Computed values

| formula | symmetry | system | method | remark | result | experimental value |
|---|---|---|---|---|---|---|
| cadmium(II) bromide | I-42d, no. 122 | - | GAM | - | orientationally averaged effective hole mass (harmonic average) 1.234 m0 | - |
| rubidium hexafluoroscandate | Fm-3m, no. 225 | - | DFT (PBEsol) | - | calculated direct band gap 6.197 eV | - |
| CoCu | P-3m1, no. 164 | - | DFT (PBEsol) | - | volume 10.8 Å³/atom | - |
| W$_2$S$_2$SeTe | - | 2D slab | hybrid DFT (HSE06) | - | calculated direct band gap 1.909 eV | - |
| PdS$_6$Br$_2$ | P-1, no. 2 | ε_[001] = -1%, uniaxial | rev-vdW-DF2 | - | orientationally averaged effective hole mass (harmonic average) 1.213 m0; ΔE vs. the undeformed cell 0.166 meV/atom; σ$_{uniaxial}$ (tensile > 0) -0.199 GPa | - |
| chalcopyrite copper aluminium diselenide | - | biaxially strained by +3% in the (100) plane | MACE-MPA-0 (machine-learned potential) | - | volume 22.7 Å³/atom | unstrained CuAlSe2 (I-42d): volume = 21.54 Å³/atom (diffraction) |
| PbCd$_2$Se$_2$Te | P3m1, no. 156 | - | DFT (PBEsol) | - | single-crystal elastic constant C33 87.99 GPa; single-crystal elastic constant C44 31.19 GPa; Hill-averaged Poisson ratio 0.316; polycrystalline longitudinal sound velocity 3.496 km s⁻¹; isotropic aggregate V$_S$ 1.814 km s⁻¹; Debye temperature derived from elastic moduli 204.7 K | - |
| C28H24N2O4S4 | P-1 | at 3 GPa | rVV10 | doubtful: the cell isn't fully relaxed | volume 8.9 Å³/atom | C28H24N2O4S4 (P-1) at ambient pressure: volume = 10.78 Å³/atom (296 K, diffraction) |
| indium(III) oxide | Cmc2$_1$, no. 36 | - | hybrid DFT (HSE06) | - | calculated direct band gap 2.709 eV | In2O3 (Ia-3): band gap = 2.7 eV |
| Ga3Al2N2Sb3 | I-4m2 | - | DFT (PBEsol) | - | volume 19.9 Å³/atom | - |
| CrFePt2 | Pmma, #51 | - | DFT (PBEsol) | doubtful | volume 13.1 Å³/atom | - |
| LiCrS$_2$ | P-3m1, no. 164 | - | r2SCAN0 | not the ground state | magnetization M 0.75 μB/atom | - |
| TiV$_2$NbO$_8$ | P2/m, no. 10 | under 5 GPa pressure | DFT (PBEsol) | - | mean density of states in a window of roughly ±0.4 eV centred on E$_F$ 0.502 states/eV per atom; spin polarization near the Fermi level 82.14 %; largest single-site spin moment (m$_{max}$) 1.206 μB | - |
| Fe$_2$CoPd$_9$ | P4/mmm, no. 123 | applied [001]–[100] shear of +4.5% | EAM (force field) | - | ΔE vs. the undeformed cell 7.649 meV/atom; τ$_{shear}$ 3.882 GPa | - |
| Sr4CrFeO6 | C2/m | -0.8% uniaxial strain along [001] | DFT (r2SCAN) | - | volume 14.9 Å³/atom | - |
| Mg$_4$La$_4$N$_4$SO$_3$ | Cm, no. 8 | biaxially strained by +3% in the (001) plane | DFT (r2SCAN) | - | ΔE vs. the undeformed cell 8.911 meV/atom; direction-averaged in-plane stress σ$_{ip}$ (positive for tension) 2.789 GPa | - |
| Cd$_7$BeS$_6$Se$_2$ | P3m1, no. 156 | +2% biaxial (11-20) strain at constant perpendicular cell length | DFT (r2SCAN) | - | orientationally averaged effective hole mass (harmonic average) 0.484 m0; direction-averaged in-plane stress σ$_{ip}$ (positive for tension) 2.540 GPa | - |
| Ti$_3$VN$_4$ | Cmmm, no. 65 | biaxially strained by -1.5% in the (001) plane | DFT (r2SCAN) | - | calculated band gap 0.00 eV | - |
| TiNbGaC | P-6m2 | - | hybrid DFT (HSE06) | - | formation enthalpy -0.83 eV/atom | - |
| AlB2-type BaGa$_2$ | P6/mmm, no. 191 | - | r2SCAN+SOC | - | volume 28.8 Å³/atom | - |
| Co4PdCu | P-6 | +1.6% uniaxial strain along [11-20] | SevenNet-l3i5 (machine-learned potential) | - | ΔE vs. the undeformed cell 1.433 meV/atom; σ$_{uniaxial}$ (tensile > 0) 2.442 GPa | - |
| C9H5N | P-1 | at 2 GPa | r2SCAN+D4 | - | volume 9.6 Å³/atom | C9H5N (P-1) at ambient pressure: volume = 11.57 Å³/atom (173 K, diffraction) |
| Ni$_4$CoCu$_3$O$_8$ | R-3m, no. 166 | - | CHGNet 0.3.0 (machine-learned potential) | - | single-crystal elastic constant C44 9.86 GPa; Hill-averaged Poisson ratio 0.437; polycrystalline longitudinal sound velocity 5.679 km s⁻¹; isotropic aggregate V$_S$ 1.904 km s⁻¹; Debye temperature derived from elastic moduli 289.4 K | - |
| Pb$_2$CdSnTe$_4$ | R-3m, no. 166 | - | SevenNet-l3i5 (machine-learned potential) | - | single-crystal elastic constant C44 19.95 GPa; Hill-averaged Poisson ratio 0.322; polycrystalline longitudinal sound velocity 2.920 km s⁻¹; isotropic aggregate V$_S$ 1.496 km s⁻¹; Debye temperature derived from elastic moduli 155.5 K | - |
| Ba$_2$RuPbS$_6$ | P4/mmm, no. 123 | under 2 GPa pressure | DFT (r2SCAN) | - | magnetization M 0.31 μB/atom | - |
| LiSmCu$_2$P$_2$ | P-3m1, no. 164 | - | BEEF-vdW | doubtful: it includes the strain energy of another functional's geometry | formation enthalpy -0.70 eV/atom | - |
| LiNbO3-type MgTiO3 | R3c | +1% biaxial strain in the (0001) plane | DFT (PBEsol) | - | orientationally averaged effective hole mass (harmonic average) 1.994 m0; ΔE vs. the undeformed cell 2.338 meV/atom; direction-averaged in-plane stress σ$_{ip}$ (positive for tension) 3.646 GPa | - |
| NpSO$_5$ | - | 2D slab | hybrid DFT (HSE06) | - | largest single-site spin moment (m$_{max}$) 0.786 μB | - |
| In$_3$Ga$_4$P$_6$As | R3m, no. 160 | - | DFT (r2SCAN) | - | effective mass of electrons 0.11 m0 | - |
| Al$_3$AsSeS$_2$ | Cm, no. 8 | - | r2SCAN+rVV10 | - | average Al-site bond length (2 nearest neighbors) 2.304 Å | - |
| Si$_5$Te$_6$ | C2/m, no. 12 | - | hybrid DFT (HSE06) | - | calculated band gap 0.00 eV | - |
| Ta$_2$Mo$_4$C$_3$ | C2/m, no. 12 | biaxially strained by -0.8% in the (001) plane | DFT (r2SCAN) | - | longest C–neighbour distance in the first coordination sphere 2.160 Å; relative change in the (001) interplanar spacing 0.668 % | - |